## HfZrO4 (Pc), +1.5% biaxial strain in the (100) plane
HSE06@PBE results
calculated band gap: 5.70 eV

## tetragonal Pb2SnTiO6 (I4/m, no. 87)
RPBE results
calculated band gap: 2.20 eV

## 4H-SnS2 (P63mc)
PBEsol+D3(BJ) results
calculated band gap: 0.76 eV
experiment: band gap 2.22 eV (4-layer polytype, optical absorption)

## cubic BaSnHfTiO6 (F-43m, no. 216)
LAK results
calculated band gap: 2.83 eV

## rhombohedral MgGeN2 (R-3m, no. 166)
GW (G₀W₀@PBE) results
calculated band gap: 3.39 eV
experiment: MgGeN2 (Pna21): band gap 4.28 eV (film, optical transmittance)

## tetragonal BiOBr (P4/nmm)
HSE06@PBE results
calculated band gap: 3.07 eV
experiment: band gap 2.75 eV

## rock-salt CaS
RPBE results
calculated band gap: 2.77 eV
experiment: band gap 4.43 eV (NaCl type, single crystal, 2 K, indirect, X conduction band to Gamma valence band)

## InGa3Se2S2 (P3m1), at 4 GPa
GW (G₀W₀@PBEsol) results
calculated band gap: 1.63 eV

## tetragonal Hf3NbO8 (P-4m2, no. 115)
RPBE results
calculated band gap: 0.00 eV

## orthorhombic HfGe3O8 (Immm, no. 71), constrained to the TiGe3O8 lattice
hybrid DFT (HSE06) results
calculated band gap: 3.68 eV

## tetragonal Li2Si2O5 (I4_1/a, no. 88)
PBE+D3(BJ) results
calculated band gap: 4.28 eV

## GaAlN2 (P3m1), -3% biaxial strain in the (0001) plane
r2SCAN+D4 results
calculated band gap: 3.47 eV

## α-quartz-type GaAsO4 (P3121), -2.4% uniaxial strain along [11-20], other dimensions held
HSE06@PBE results
calculated band gap: 5.15 eV

## anti-CdI2-type W2C, (0001) biaxial strain, ε = +0.8%
DFT (r2SCAN) results
calculated band gap: 0.00 eV
experiment: unstrained W2C (hexagonal): band gap 0 eV (a metal, no gap)

## tetragonal FeSe (P4/nmm, no. 129), uniaxial strain ε = +3% along [110]
optB88-vdW results
remark: doubtful
calculated band gap: 0.00 eV

## tetragonal ZrTaCu2 (P4mm, no. 99), at p = 4 GPa
revPBE results
calculated band gap: 0.00 eV

## rhombohedral Pb4SSe2Te (R3m, no. 160), (0001) biaxial strain, ε = +0.5%
DFT-PBE results
calculated band gap: 0.55 eV

## orthorhombic Sr2BiTaO6 (Pmm2, no. 25)
hybrid DFT (HSE06) results
calculated band gap: 2.67 eV

## monoclinic Sn3SeTe2 (C2/m, no. 12), uniaxial strain ε = -0.8% along [010]
mBJ results
remark: doubtful: so small a gap may close between the k-points
calculated band gap: 0.02 eV

## trigonal Sn2SSe3 (P-3m1, no. 164), biaxially strained by +1% in the (0001) plane, cell otherwise fixed
HSE06@PBE results
calculated band gap: 1.34 eV

## TaZrSe4 (P2/m), on the lattice of TaPtSe4
PBE+D3(BJ) results
calculated band gap: 0.00 eV

## monoclinic Ti4Nb4Si5Ge3 (Pm, no. 6)
DFT-PBE results
calculated band gap: 0.00 eV

## beta-Ge3N4, uniaxial strain ε = +0.8% along [0001]
HSE06@PBE results
calculated band gap: 3.27 eV

## tetragonal Fe3Co3Mg2C2 (P4mm, no. 99), uniaxial strain ε = -0.5% along [110]
DFT (LDA) results
calculated band gap: 0.00 eV

## Pb3Sn2S5 (C2/m), +1.12% shear strain between [100] and [010]
hybrid DFT (HSE06) results
calculated band gap: 0.39 eV

## orthorhombic FePtPdNi (Pmmm, no. 47), uniaxial strain ε = +1% along [001]
DFT-PBE results
calculated band gap: 0.00 eV

## Mo4S3Te5 (Cm), -2.25% uniaxial strain along [100]
DFT (LDA) results
remark: doubtful: the gap is so narrow that the bands may be crossed or inverted
calculated band gap: 0.13 eV

## cubic ZrO2 (Fm-3m, no. 225)
hybrid DFT (HSE06) results
calculated band gap: 5.05 eV
experiment: band gap 6.1 eV (cubic, direct)

## rock-salt CsF (Fm-3m)
DFT-PBEsol results
calculated band gap: 5.39 eV
experiment: band gap 10.0 eV

## Tl2BiSbTe4 (C2/m)
PBE0 results
calculated band gap: 0.87 eV

## trigonal Al8Te4Se3S (P3m1, no. 156), biaxially strained by -3.6% in the (0001) plane, cell otherwise fixed
HSE06@PBE results
calculated band gap: 1.20 eV

## Sn2OF2 (C2/m), -0.75% uniaxial strain along [001]
HSE06@PBE results
remark: doubtful: the k-points may have missed a band edge, or a crossing of bands
calculated band gap: 3.23 eV